Computed values

1. orthorhombic platinum silicide: r²SCAN E$_{f}$ -0.69 eV per atom; vs experiment: formation enthalpy -120 kJ/mol (298.15 K)
2. BaMg$_{2}$(SO$_{4}$)$_{3}$ in R$\bar{3}$c, rhombohedral: r²SCAN E$_{f}$ -2.22 eV per atom
3. calcium telluride in P6$_{3}$/mmc, hexagonal: r²SCAN E$_{f}$ -1.89 eV per atom; vs experiment: CaTe (Fm-3m): formation enthalpy -63 kcal/mol
4. Ba$_{2}$YAsO$_{6}$ in Fm$\bar{3}$m, cubic: r²SCAN E$_{f}$ -2.84 eV per atom
5. Sr$_{3}$BeO$_{3}$Te in P6$_{3}$/mmc, hexagonal: r²SCAN E$_{f}$ -2.68 eV per atom
6. Ra$_{2}$Pt$_{2}$H in P$\bar{6}$m2, hexagonal: r²SCAN E$_{f}$ -0.70 eV per atom
7. YSnSbO$_{6}$ in P312, trigonal: r²SCAN E$_{f}$ -2.35 eV per atom
8. monoclinic Rb$_{2}$KYF$_{6}$: r²SCAN E$_{f}$ -3.58 eV per atom
9. SrLu$_{4}$Rh$_{5}$ in P4/mmm, tetragonal: GGA-PBE E$_{f}$ -0.77 eV per atom
10. Ca$_{2}$CuCd$_{2}$P$_{3}$ in P$\bar{6}$m2, hexagonal: r2SCAN+rVV10 E$_{f}$ -0.67 eV per atom
11. Ca$_{3}$Zr$_{2}$Ta$_{2}$N$_{8}$ in C2, monoclinic: r²SCAN E$_{f}$ -1.58 eV per atom
12. ThPt2Al3 in P6/mmm: r²SCAN E$_{f}$ -1.08 eV per atom
13. LiScO2 in I41/amd: BEEF-vdW E$_{f}$ -3.04 eV per atom
14. orthorhombic BaCu$_{2}$S$_{2}$: r²SCAN E$_{f}$ -1.12 eV per atom
15. NaCaAlH6 in F-43m: GGA-PBEsol E$_{f}$ -0.30 eV per atom
16. KC$_{2}$ in P6$_{3}$/mmc, hexagonal: r2SCAN+rVV10 E$_{f}$ -0.03 eV per atom
17. BiSbS$_{3}$ in Pnma, orthorhombic: r2SCAN+rVV10 E$_{f}$ -0.38 eV per atom
18. Ca$_{3}$Ti$_{2}$Ta$_{2}$N$_{8}$ in C2/m, monoclinic: r²SCAN E$_{f}$ -1.50 eV per atom
19. WC-type tantalum nitride: r²SCAN E$_{f}$ -1.34 eV per atom; vs experiment: TaN (phase not stated): formation enthalpy -252.3 kJ/mol (298 K)
20. ordered Sn$_{0.5}$Si$_{0.5}$O$_{2}$ in Cmcm, orthorhombic: r2SCAN+rVV10 E$_{f}$ -2.39 eV per atom
21. Cs$_{3}$Sc(AsO$_{4}$)$_{2}$ in P$\bar{3}$m1, trigonal: r²SCAN E$_{f}$ -2.16 eV per atom
22. BaMgBiF in P4/nmm, tetragonal: r²SCAN E$_{f}$ -2.10 eV per atom
23. CsCl-type iron monosilicide: r²SCAN E$_{f}$ -0.27 eV per atom; vs experiment: FeSi (P213): formation enthalpy -78.5 kJ/mol (at 298 K, by metal solution calorimetry)
24. Gd$_{2}$Pt in Pnma, orthorhombic: r²SCAN E$_{f}$ -0.92 eV per atom
25. SmOs$_{2}$B$_{2}$ in Fddd, orthorhombic: r²SCAN E$_{f}$ -0.53 eV per atom
26. KGaI2 in Cmcm: r2SCAN+rVV10 E$_{f}$ -0.94 eV per atom
27. BaOsF$_{6}$ in R$\bar{3}$, rhombohedral: r²SCAN E$_{f}$ -2.83 eV per atom
28. YTaON$_{2}$ in Cc, monoclinic: r²SCAN E$_{f}$ -2.21 eV per atom
29. Pd$_{2}$Ag$_{3}$Au$_{4}$ in C2/m, monoclinic: r2SCAN+rVV10 E$_{f}$ -0.08 eV per atom
30. zinc-blende BeS in F-43m: r²SCAN E$_{f}$ -1.23 eV per atom; vs experiment: formation enthalpy -1.21 eV/atom (zincblende, 298.15 K, solution calorimetry)
31. AlAcO$_{3}$ in Pm$\bar{3}$m, cubic: r²SCAN E$_{f}$ -3.60 eV per atom
32. LuRh$_{2}$B$_{2}$C in I4/mmm, tetragonal: r²SCAN E$_{f}$ -0.61 eV per atom